DFT results

Compound  Symmetry  System  Functional  Remark  Result  observed
zinc blende SiGe  -  -  WC  -  calculated minimum direct band gap 1.577 eV  -
Br1 Cl1 In2 O2  Pmm2  -  QSGW  -  calculated minimum direct band gap 5.037 eV  -
Mg2RuH6  Fm-3m  -1% uniaxial strain along [111]  B1WC  -  calculated minimum direct band gap 4.415 eV  -
Cd2 Pb3 S2 Te3  Cm  -  evGW@r2SCAN  -  calculated minimum direct band gap 1.334 eV  -
Ca3 F2 Sn1  Cmcm  at 1 GPa  N12-SX  -  calculated minimum direct band gap 1.378 eV  -
Ba1 Ge2 O6 Zn1  R-3  constrained to the SrZnGe2O6 lattice  HSE06  -  calculated minimum direct band gap 5.322 eV; orientationally averaged effective hole mass (harmonic average) 1.690 m_0; Hill-averaged shear modulus GH 58.16 GPa; polycrystalline Young's modulus (Hill) 154.6 GPa; elastic stiffness constant C11 294.2 GPa; elastic stiffness constant C12 109.8 GPa  -
orthorhombic Bi2Se3  Pnma  -1.5% axial strain in the [010] direction  r2SCAN0  -  calculated minimum direct band gap 2.392 eV  unstrained Bi2Se3 (tetradymite, R-3m): band gap = 0.27 eV (298 K)
In6Al3GaP10  Pm  -4.5% biaxial strain in the (100) plane  r2SCANh  -  calculated minimum direct band gap 1.819 eV  -
Al1 Cl6 Cs2 Tl1  Fm-3m  under biaxial strain of +1.5% in the (111) plane  GLLB-SC  -  calculated minimum direct band gap 6.741 eV  -
InGeS3  C2/m  -  HSE06+D3(BJ)  -  calculated minimum direct band gap 1.775 eV  -
MgZn3O4  Pmc21  +4.5% shear strain between [010] and [001]  r2SCAN+D4  -  calculated minimum direct band gap 1.788 eV  Mg0.25Zn0.75O (alloy, wurtzite, P63mc): band gap = 3.8 eV (film, 300 K, optical absorption)
GeH3Cl  Cmc21  +2% biaxial strain in the (001) plane, other dimensions held  HSE06+D3  -  calculated minimum direct band gap 6.317 eV; elastic strain energy 0.132 meV/atom; half-trace of the in-plane stress tensor (compression negative) 0.250 GPa  -
C5H5Br5  P21/c  at 8 GPa  PBEsol0  -  calculated minimum direct band gap 5.227 eV  -
Al1 B2 N3  C2/m  at 1 GPa  HSE06@PBE  -  calculated minimum direct band gap 4.522 eV  -
Ge1 O5 Pb3  P-43m  -  rSCAN  -  calculated minimum direct band gap 1.946 eV  -
RbNaBi2Ti4O12  Amm2  -  HSE06  -  calculated minimum direct band gap 4.128 eV  -
C8H20Cu2I2N4S4  P-1  under biaxial strain of +1.5% in the (010) plane  HSE06+D3  -  calculated minimum direct band gap 3.316 eV  -
O4 Si1 Ti1  Pmmm  under biaxial strain of -2% in the (001) plane  HSE06  -  calculated minimum direct band gap 2.912 eV  -
Ca1 O8 Sb4 Sr1  Cm  -  LDA  -  calculated minimum direct band gap 3.022 eV  -
Bi2 Cu1 Li1 Se4  P2/m  -  r2SCAN0  -  calculated minimum direct band gap 1.866 eV  -
Ga1 O4 V1  Cmcm  -0.75% axial strain in the [100] direction  HSE06  -  calculated minimum direct band gap 4.965 eV; elastic strain energy 0.463 meV/atom; uniaxial stress (+ tensile, − compressive) -1.629 GPa  -
As1 Mg2 N3  Cmc21  shear strain of +2.25% between the [100] and [001] directions  DD-r2SCANH  -  calculated minimum direct band gap 5.036 eV; median of the optical transition energies 10.32 eV  -
BiNS2F6  Cmmm  +0.75% shear strain between [100] and [010]  evGW0@r2SCAN  -  calculated minimum direct band gap 5.609 eV  -
Ge5 Se3 Te2  R-3m  -  PBEsol  doubtful: the gap is so narrow that the bands may be crossed or inverted  calculated minimum direct band gap 0.040 eV  -
Cd2 Hg3 S4 Se1  Imm2  -  MS-PBEl  -  calculated minimum direct band gap 0.193 eV  -
O2 S1  Cc  -  r2SCAN0  -  calculated minimum direct band gap 5.675 eV  -
Hf3 O8 Ti1  Pmmm  at 3 GPa  HSE06  -  calculated minimum direct band gap 3.202 eV  -
C1 O2  C2/c  -  optPBE-vdW  -  calculated minimum direct band gap 6.329 eV  -
scheelite SrWO4  -  [110] axis strained by +3%, remaining dimensions unchanged  optB88-vdW  -  calculated minimum direct band gap 4.168 eV  -
In6 O12 W1  R-3  constrained to the Tl6WO12 lattice  r2SCAN  -  calculated minimum direct band gap 1.914 eV  -
HgAlBSnO6  R3  -  HSE06  -  calculated minimum direct band gap 3.031 eV  -
B-Ta2O5  -  under biaxial strain of +2% in the (100) plane  LDA  -  calculated minimum direct band gap 3.089 eV  unstrained Ta2O5 (Amm2): band gap = 4.0 eV (powder, diffuse reflectance)